First-principles data

GFN1-xTB (tight binding) predicts that bcc Sn in Im-3m has a volume of 19.7 Å³/atom. Experiment gives Sn (I41/amd) a volume of 27.06 Å³/atom (298 K, diffraction).

optB86b-vdW gives tetragonal SnSi$_2$ in I4/mmm, No. 139 a formation energy of 0.36 eV/atom.

r2SCAN predicts that güggenite (Cu$_2$MgO$_3$) has a density of states within about 0.4 eV of the Fermi level of 0.351 states/eV per atom.

PET-OMat-S (machine-learned potential) predicts that trigonal Pt$_2$Ru$_5$Si$_2$Ge$_2$ in P3m1, No. 156 has a formation energy of -0.20 eV/atom.

PBEsol+DMFT gives hexagonal Ni$_7$W in P$\bar{6}$m2, No. 187 a largest lasting moment of a d shell in the paramagnet of 0.286 μB, a largest instantaneous moment of a d shell of 1.043 μB and a mass enhancement of the quasiparticles of 1.633.

r2SCAN predicts that trigonal Zn$_5$MgSe$_2$Te$_4$ in P3m1, No. 156 (+2.4% biaxial strain in the (0001) plane) has a mean electron effective mass of 0.16 m_e.

LDA gives trigonal Pt$_4$HfSe$_7$Te$_3$ in P3m1, No. 156 a density of states within about 0.4 eV of the Fermi level of 0.306 states/eV per atom.

HISS gives UNCl in P4/nmm (+2% uniaxial strain along [001]) a net magnetic moment of 0.67 μB/atom.

SevenNet-l3i5 (machine-learned potential) predicts that K3TeO3F3 in R3 has an elastic constant C44 of 18.01 GPa, a Poisson's ratio (Hill average) of 0.288, a longitudinal speed of sound in a polycrystal of 3.962 km/s, a transverse speed of sound in a polycrystal of 2.161 km/s and an elastic Debye temperature of 273.3 K.

TASK gives tetragonal AlYO$_2$S in P4mm, No. 99 (remark: doubtful) a hole mass (harmonic mean over directions) of 0.892 m_e.

r2SCAN+rVV10 predicts that triclinic C$_{20}$H$_8$Cl$_2$Mn$_2$O$_8$S$_2$ in P$\bar{1}$, No. 2 has a shear modulus (Hill average) of 5.56 GPa, a Young's modulus (Hill average) of 14.54 GPa and a Poisson's ratio (Hill average) of 0.307.

PBEsol predicts that orthorhombic HgAu$_2$SiSe$_4$ in Pmn2$_1$, No. 31 has a computed band gap of 0.37 eV.

PBEsol predicts that cubic Cu$_6$SiO$_8$ in Fm$\bar{3}$m, No. 225 (at 6 GPa) has a density of states within about 0.4 eV of the Fermi level of 0.417 states/eV per atom.

r2SCAN gives monoclinic V$_5$MgO$_{12}$ in C2, No. 5 (+2% uniaxial strain along [100]) a largest spin moment on one atom of 1.747 μB, an energy relative to the unstrained cell of 1.359 meV/atom and a uniaxial stress, positive in tension of 1.627 GPa.

r2SCAN predicts that BaMg4GeSi2 in P4/mmm has a bulk modulus of 55 GPa.

PET-OMat-S (machine-learned potential) gives tetragonal PdPt$_2$Ni$_2$Ru in P4/mmm, No. 123 a formation energy of 0.00 eV/atom.

r2SCAN predicts that GaNbO4 in C2/m (+4.5% biaxial strain in the (001) plane) has a longest distance from Nb to its first shell of neighbours of 2.238 Å and a strain normal to the (001) plane of -2.870 %.

r2SCAN gives tetragonal ordered K$_{0.5}$Na$_{0.5}$AlGe in P4mm, No. 99 (at 8 GPa) a volume of 20.1 Å³/atom.

SCAN gives orthorhombic magnesium indium oxide (MgIn$_2$O$_4$) in Cmce, No. 64 a computed smallest direct gap of 1.221 eV.

EAM (force field) predicts that tetragonal AuPt$_4$Ti$_5$ in P4/mmm, No. 123 (remark: without LO-TO splitting) has a highest zone-center phonon frequency of 243 cm-1.

PBEsol gives MnCo2Al in P4/mmm a net magnetic moment of 1.01 μB/atom. When MnCo2Al (Fm-3m) is measured, the saturation moment per atom is 1 μB.

HSE12s+SOC gives orthorhombic Al$_2$CuIr in Cmme, No. 67 (at 6 GPa) a volume of 12.9 Å³/atom.

PET-OMat-S (machine-learned potential) gives orthorhombic ordered Hg$_{0.2}$Zn$_{0.8}$S$_{0.6}$Se$_{0.4}$ in Imm2, No. 44 (+2.4% biaxial strain in the (100) plane, other dimensions held) an energy relative to the unstrained cell of 10.89 meV/atom and a mean in-plane stress, positive in tension of 3.022 GPa.

optB86b-vdW predicts that rhombohedral RhCaF$_6$ in R$\bar{3}$, No. 148 has a density of states within about 0.2 eV of the Fermi level of 0.915 states/eV per atom, a spin polarisation near the Fermi level of -97.79 % and a largest spin moment on one atom of 0.672 μB.